In the lab, BaFe2OS2 (Pmmn) shows an ordered moment of 3.17 μB (for Fe, 1.8 K, neutron powder diffraction). With DFT-r2SCAN, we obtain for BaFe₂OS₂ (#59) a maximum on-site magnetic moment of 2.94 μ_B, a magnetic polarization J of 0.00 T and an energy of the lowest non-ferromagnetic order relative to the ferromagnetic state of -96 meV per magnetic atom.

Calculations on copper nickel oxide (Cu₂NiO₃) (#59) with r²SCAN+U yield a maximum on-site magnetic moment of 1.66 μ_B, a magnetic polarization J of 0.00 T and an energy of the lowest non-ferromagnetic order relative to the ferromagnetic state of -81 meV per magnetic atom.

As measured, Sr3Fe2O5 (Immm) has an ordered moment of 2.76 μB (for Fe, 1.4 K, neutron powder diffraction). Calculations on strontium iron oxide (Sr₃Fe₂O₅) (#71) with DFT-r2SCAN yield a maximum on-site magnetic moment of 3.30 μ_B, a magnetic polarization J of 0.00 T and an energy of the lowest non-ferromagnetic order relative to the ferromagnetic state of -121 meV per magnetic atom.

With DFT-r2SCAN, we obtain for manganese chromium selenide (Mn₃CrSe₆) (#148) a maximum on-site magnetic moment of 4.22 μ_B, a magnetic polarization J of 0.82 T, a spin polarization ratio at the Fermi energy (absolute value) of 100 % and an energy of the lowest non-ferromagnetic order relative to the ferromagnetic state of 22 meV per magnetic atom.

Calculations on TmCo₂Ga₃ intermetallic (#191) with DFT-r2SCAN (remark: 4f moments left out) yield a maximum on-site magnetic moment of 0.86 μ_B, a magnetic polarization J of 0.00 T, a spin polarization ratio at the Fermi energy (absolute value) of 0.00 % and an energy of the lowest non-ferromagnetic order relative to the ferromagnetic state of -12 meV per magnetic atom.

Calculations on Ba₉In₄ intermetallic (#87) with DFT-r2SCAN (remark: the magnetic order is undecided) yield a maximum on-site magnetic moment of 0.08 μ_B, a magnetic polarization J of 0.00 T and a spin polarization ratio at the Fermi energy (absolute value) of 11 %.

In the lab, Mn0.50Zn0.50 (alloy, β1, CsCl type, Pm-3m) shows an ordered moment of 3.4 μB (for Mn, canted, total Mn moment, neutron diffraction). With DFT-r2SCAN, we obtain for B2 MnZn (#221) a maximum on-site magnetic moment of 3.82 μ_B, a magnetic polarization J of 0.00 T, a spin polarization ratio at the Fermi energy (absolute value) of 0.00 % and an energy of the lowest non-ferromagnetic order relative to the ferromagnetic state of -27 meV per magnetic atom.

With DFT-r2SCAN, we obtain for Fe₃Pt₄Ga intermetallic (#47) a maximum on-site magnetic moment of 3.33 μ_B, a magnetic polarization J of 1.11 T, a spin polarization ratio at the Fermi energy (absolute value) of 52 % and an energy of the lowest non-ferromagnetic order relative to the ferromagnetic state of 20 meV per magnetic atom.